We ran DFT (r2SCAN) on the (110) surface plane of lithium metasilicate (Cmc2₁, orthorhombic) (d_slab = 4.6 Å) and found that its E_vac − E_VBM is 6.8 eV.

When Co₄SiV (Pmc2₁, orthorhombic) is calculated with DFT (PBE), the total magnetic moment per atom is 0.2 Bohr magnetons per atom.

When ScGaAl₂O₆ (R3, rhombohedral) is calculated with DFT (PBE), the lattice constant a is 5.088 angstrom, the unit-cell parameter c is 13.53 angstrom, the volumetric mass density is 4.347 g cm⁻³, the mean NN distance is 1.937 angstrom and the average distance d_avg from Al to the 6 nearest atoms is 1.946 angstrom.

When Hf3MoN2 (Amm2) is calculated with DFT (PBE), the volume per atom is 15 Å³/atom.

We ran PBE0@PBE on the (100) surface plane of sodium aurate (C2/m, monoclinic) (d_slab = 8.9 Å) and found that its E_vac − E_VBM is 7.2 eV.

When LuScY₂O₆ (Cm, monoclinic) is calculated with hybrid DFT (HSE06), the computed energy gap is 5.6 eV.

When tin incorporated on the indium sublattice (Sn_In) (next to 1 P and 3 Sb) in ordered InP₀.₅Sb₀.₅ (R3m, rhombohedral) (12.5% Sn doping) is calculated with DFT (PBE), the DOS within ~0.4 eV of E_F is 0.165 states/eV per atom.

When a sheet of hafnium trisulfide (P2₁/m, monoclinic) (2 ML) is calculated with optB88-vdW, the hole effective mass m_h* harmonically averaged over directions is 0.479 m_e.

When the (110) surface of zinc-blende CdS (F-43m) (6.3 Å film) is calculated with SCAN, the electron affinity (EA) is 4.1 eV. Experimentally, CdS (P63mc) has an electron affinity of 4.5 eV (approximate value).

When lead incorporated on the titanium sublattice (Pb_Ti) in TiZrCN (P4/mmm, tetragonal) (substitution level 1/8) is calculated with DFT (r2SCAN), the lattice constant a is 3.245 angstrom, the unit-cell parameter c is 4.491 angstrom, the ⟨d⟩ from the doped site to its 6 NNs is 2.496 angstrom and the change in average atomic volume is 3.776 %.

We ran vdW-DF-C09 on a sheet of HfSTe (P3m1) (3 layers) and found that its computed energy gap is 0.0 eV.

When the (010) surface of Sn2GeSi (Cm) (8.2 Å film) is calculated with revPBE, the WF is 4.1 eV.

When PdSn₄ (Ccce, orthorhombic) is calculated with DFT (r2SCAN) (remark: doubtful: it includes the strain energy of another functional's geometry), the E_f is -0.1 eV per atom. Experiment gives it a formation enthalpy of -135 kJ/mol.

We ran DFT (PBE) on neutral antisite arsenic on the zinc sublattice (As_Zn) in K₄ZnAs₂ (R3̄m, rhombohedral) (vs. pure elements, 28 atoms/cell) and found that its defect formation enthalpy ΔH_f is 0.7 eV.

When the (001) surface plane of Ta₂NbGe₆ (C222, orthorhombic) (d_slab = 13.6 Å) is calculated with DFT (PBE), the γ_surf is 1.7 J m-2.

We ran hybrid DFT (HSE06) on the (100) surface plane of TiBrCl (P4/nmm, tetragonal) (d_slab = 11.5 Å) and found that its computed energy gap is 2.8 eV.

When antimony incorporated on the germanium sublattice (Sb_Ge) (next to 1 C) in Ge₂SiC (P3m1, trigonal) (substitution level 1/18) is calculated with LAK (remark: doubtful: it includes the strain energy of another functional's geometry), the substitution energy is 1.7 eV.

When Nb2W2Se7Te (Cm) is calculated with PBE+D3(BJ), the computed energy gap is 0.0 eV.

When Mo2SeS3 (Cm) is calculated with PBE+D3(BJ), the average distance d_avg from S to the 3 nearest atoms is 2.400 angstrom and the average distance d_avg from Se to the 3 nearest atoms is 2.524 angstrom.

We ran WC on the (110) surface plane of ZnPb (Pm3̄m, cubic) (d_slab = 10.4 Å) and found that its γ_surf is 0.6 J m-2.

We ran DFT (PBE) on iron incorporated on the zinc sublattice (Fe_Zn) in ordered Mg₀.₅Zn₀.₅O (P4̄m2, tetragonal) (substitution level 1/8) and found that its lattice constant a is 3.298 angstrom, its unit-cell parameter c is 4.520 angstrom, its ⟨d⟩ from the doped site to its 4 NNs is 1.999 angstrom and its change in average atomic volume is 0.187 %.

We ran DFT (PBE) on a neutral oxygen-site vacancy (V_O) (2-fold site) in InAlO₃ (R32, rhombohedral) (periodic cell with 40 atoms) and found that its computed maximum bandgap in the neighbourhood of the Fermi energy is 1.419 eV and its computed HOMO-LUMO gap is 1.419 eV.

We ran DFT (PBEsol) on TaNbW₂Si₈ (Cmm2, orthorhombic) and found that its DOS within ~0.4 eV of E_F is 0.251 states/eV per atom, its shear modulus (VRH average) is 171.9 GPa and its polycrystalline Young's modulus (Hill) is 405.0 GPa.

When neutral antisite germanium on the platinum sublattice (Ge_Pt) (next to 2 Ge, 6 Pt and 2 Si) in ordered Pt₂Ge₀.₂₅Si₀.₇₅ (C2/m, monoclinic) (vs. pure elements, 24 atoms/cell) is calculated with PET-OMat-S (machine-learned potential), the defect formation enthalpy ΔH_f is 2.1 eV.

When the (010) surface of HfZrO4 (P21/m) (5.4 Å film) is calculated with DFT (PBE), the E_vac − E_VBM is 6.6 eV.

When GaAlO₃ (P1̄, triclinic) is calculated with DFT (PBEsol), the lattice constant a is 2.963 angstrom, the length of lattice vector b is 5.728 angstrom and the unit-cell parameter c is 6.191 angstrom.

We ran DFT (r2SCAN) on a neutral indium-site vacancy (V_In) in ordered Sc₀.₇₅In₀.₂₅N (I4/mmm, tetragonal) (periodic cell with 32 atoms) and found that its computed maximum bandgap in the neighbourhood of the Fermi energy is 0.832 eV and its computed HOMO-LUMO gap is 0.000 eV.

When a neutral molybdenum-site vacancy (V_Mo) in ZrMo₂ (I4₁/amd, tetragonal) (biaxially strained by -0.8% in the (001) plane, cell of 24 atoms) is calculated with DFT (PBEsol), the average outward displacement of the defect's nearest neighbors is -0.094 angstrom and the largest displacement of a host atom is 0.113 angstrom.

We ran DFT (r2SCAN) on the (110) surface plane of monoclinic cobalt monogermanide (d_slab = 3.6 Å) (remark: doubtful: it includes the strain energy of another functional's geometry) and found that its γ_surf is 1.6 J m-2.

We ran PET-OMat-S (machine-learned potential) on Hf8AlGe3 (P422) and found that its shear modulus (VRH average) is 81.85 GPa, its polycrystalline Young's modulus (Hill) is 202.2 GPa, its ω_max(Γ) of the simulation cell is 328.0 cm^-1, its mixing enthalpy with respect to I4/mcm Hf₂Ge and I4/mcm Hf₂Al is -15.42 meV/atom, its ν (Hill average) is 0.235 and its isotropic aggregate V_P is 4.477 km/s.

We ran DFT (LDA) on neutral antisite sodium on the selenium sublattice (Na_Se) in sodium selenate (Fddd, orthorhombic) (vs. pure elements, 28 atoms/cell) (remark: doubtful: it includes the strain energy of another functional's geometry) and found that its defect formation enthalpy ΔH_f is 10.4 eV.

When the (110) surface plane of Ru₂CoNi (Pmmm, orthorhombic) (d_slab = 8.4 Å) is calculated with r2SCAN+rVV10 (remark: doubtful), the WF is 5.2 eV.